ThRhGa (space group P-62m) was studied in r2SCAN, where its formation energy equals -0.95 eV atom⁻¹.
K4ScCr2F12 (space group Fdd2) was studied in r²SCAN+U, where its formation energy equals -3.29 eV atom⁻¹.
Na2Ni2TeO6 (space group Pnma) was studied in r²SCAN+U, where its formation energy equals -1.55 eV atom⁻¹.
Within HSE06, Cs2PbCl4 (space group I4/mmm) is found to have a formation energy of -1.75 eV atom⁻¹.
Within r²SCAN+rVV10, SrCa(SO4)2 (space group Amm2) is found to have a formation energy of -2.44 eV atom⁻¹.
Within r²SCAN+U, Na2FeGaO4 (space group R-3m) is found to have a formation energy of -1.96 eV atom⁻¹.
RbBeNbO4 (space group I-4) was studied in HSE06, where its formation energy equals -2.64 eV atom⁻¹.
Tl2PbCdTe4 (space group I222) was studied in r²SCAN+rVV10, where its formation energy equals -0.32 eV atom⁻¹.
Tl3NbS4 (space group P-43m) was studied in HSEsol, where its formation energy equals -0.62 eV atom⁻¹.
Within r2SCAN, ScCrO2(OH)2 (space group Cc) is found to have a formation energy of -2.35 eV atom⁻¹.
VPtSi (space group Pnma) (no spin) was studied in r2SCAN, where its formation energy equals -0.66 eV atom⁻¹.
cesium chromium trichloride (space group Cc) was studied in r²SCAN+U, where its formation energy equals -1.78 eV atom⁻¹.
Within r²SCAN+rVV10, Rb3Cr2H9 (space group R3m) is found to have a formation energy of -0.24 eV atom⁻¹.
In the lab, Cd3As2 (I41/acd) shows a formation enthalpy of -56.01 kJ/mol (emf of a molten-salt cell). Within r²SCAN+rVV10, cadmium arsenide (space group Cmcm) is found to have a formation energy of -0.12 eV atom⁻¹.
B5PSe2S2 (space group P3m1) was studied in r²SCAN+rVV10, where its formation energy equals -0.34 eV atom⁻¹.
Within r2SCAN, W2Be2C3 (space group P-6m2) is found to have a formation energy of -0.21 eV atom⁻¹.
CaGeF6 (space group P-31c) was studied in r2SCAN, where its formation energy equals -3.30 eV atom⁻¹.
Within r2SCAN, TiPdSi (space group Pnma) is found to have a formation energy of -0.87 eV atom⁻¹.
Within PBE, potassium lutetium tetrafluoride (space group I4_1/a) is found to have a formation energy of -3.58 eV atom⁻¹.
Sr3Ta2V2O12 (space group P4/mmm) was studied in r²SCAN+U, where its formation energy equals -3.14 eV atom⁻¹.
In the lab, KNO3 (Pnma) shows a formation enthalpy of -493 kJ/mol (298 K). Within r2SCAN, potassium nitrate (space group R3m) is found to have a formation energy of -1.06 eV atom⁻¹.
Within r²SCAN+rVV10, CsLuSnS4 (space group P2_1) is found to have a formation energy of -1.41 eV atom⁻¹.
LiBaScSe3 (space group C2/m) was studied in vdW-DF3-opt2, where its formation energy equals -1.78 eV atom⁻¹.
Ba3Ga2GeO8 (space group P2_1/m) (no spin) was studied in r²SCAN+U, where its formation energy equals -2.59 eV atom⁻¹.
Within r2SCAN, Mn2Be3Ge3 (space group P63/mcm) is found to have a formation energy of 0.09 eV atom⁻¹.
Within r2SCAN, ZrTa2Ni9 (space group I4/mmm) is found to have a formation energy of -0.35 eV atom⁻¹.
Fr2CsTe2 (space group R-3m) was studied in r²SCAN+rVV10, where its formation energy equals -1.12 eV atom⁻¹.
Zr8CuCd (space group P4/mmm) was studied in r²SCAN+rVV10, where its formation energy equals -0.05 eV atom⁻¹.
Within r2SCAN, Sr7P2N8 (space group Cmce) is found to have a formation energy of -0.94 eV atom⁻¹.
WFeP2 (space group P2_1/m) was studied in r2SCAN, where its formation energy equals -0.38 eV atom⁻¹.
Eu2H2ICl (space group P4/nmm) was studied in r2SCAN, where its formation energy equals -1.52 eV atom⁻¹.
Experimentally, ZrAl3 (I4/mmm) has a formation enthalpy of -196 kJ/mol (Knudsen effusion). Within r2SCAN, D023 ZrAl3 (space group I4/mmm) is found to have a formation energy of -0.53 eV atom⁻¹.